Compound & Space group & Theory & Average volume per atom [Å3/atom] & experiment \\
\hline
Li3TaSe4 & C2/c & r²SCAN+rVV10 & 19.6 & - \\
Mg5N12SrZn12 & P-31m, No. 162 & r²SCANh & 11.3 & - \\
Al6La4O15 & C2/c, No. 15 & DFT-HSE06 & 13.6 & - \\
Cu5S3Te & Pnma, No. 62 & DFT-r2SCAN & 17.7 & - \\
ordered Ga0.125Al0.875N & Cm, No. 8 & DFT-HSE06 & 10.5 & - \\
In2Mg9N8 & C2, No. 5 & DFT-r2SCAN & 13.4 & - \\
stannite Cu2CdGeSe4 & I-42m & DFT-r2SCAN & 23.1 & - \\
ZrAl2Ge & Pmma & DFT-r2SCAN & 17.7 & - \\
Li2MnO12W3 & P2/c, No. 13 & r²SCAN+U & 10.5 & - \\
CrFe2La3O9 & I212121, No. 24 & r²SCAN+U & 12.0 & - \\
HfI2Se2 & C2/m, No. 12 & r²SCAN+rVV10 & 32.3 & - \\
Mg4Rh7Ge6 & Im-3m & DFT-r2SCAN & 15.5 & - \\
Cl6OSi2 & C2/c, No. 15 & r²SCAN+rVV10 & 26.8 & - \\
NaBa4C12H8 & P3m1, No. 156 & r²SCAN+rVV10 & 13.3 & - \\
CuFeO3 & Pnma & r²SCAN+U & 10.4 & - \\
Ca5N6Si2 & C2/m, No. 12 & DFT-r2SCAN & 14.2 & - \\
Ho3Li4ScTe8 & P3m1, No. 156 & r²SCAN+rVV10 & 29.9 & - \\
Cu2S4ScY & P2/m, No. 10 & DFT-r2SCAN & 19.5 & - \\
AgH2PS & P42/m, No. 84 & r²SCANh & 18.3 & - \\
BBe2N4P & I-4, No. 82 & DFT-PBEsol & 7.2 & - \\
Mg3O16V9 & P-4m2, No. 115 & DFT-r2SCAN & 10.6 & - \\
Cs6HfTeF8 & Fm-3m & r²SCAN+rVV10 & 26.2 & - \\
Al2As6Ca5 & Pbam, No. 55 & r²SCAN+rVV10 & 23.6 & - \\
CuLiO2 & Pnma, No. 62 & PBE0 & 12.4 & - \\
GaLaLi2O4 & I-42m, No. 121 & r²SCAN0 & 11.4 & - \\
Cu2OTi3 & P4132, No. 213 & DFT-r2SCAN & 12.6 & - \\
marcasite-type sodium superoxide & - & DFT-r2SCAN & 13.2 & volume 13.53 Å³/atom (diffraction) \\
W2B (ditungsten boride) & Fddd, No. 70 & DFT-r2SCAN & 12.3 & W2B (I4/mcm): volume 12.26 Å³/atom (diffraction) \\
CoSeTe & P21/c, No. 14 & DFT-r2SCAN & 19.9 & - \\
CaMgPbTe3 & C2/m, No. 12 & DFT-r2SCAN & 31.3 & - \\
VO2Br & P21/m & r²SCAN+rVV10 & 17.6 & - \\
N2SnSr & R-3m, No. 166 & r²SCAN+rVV10 & 14.3 & - \\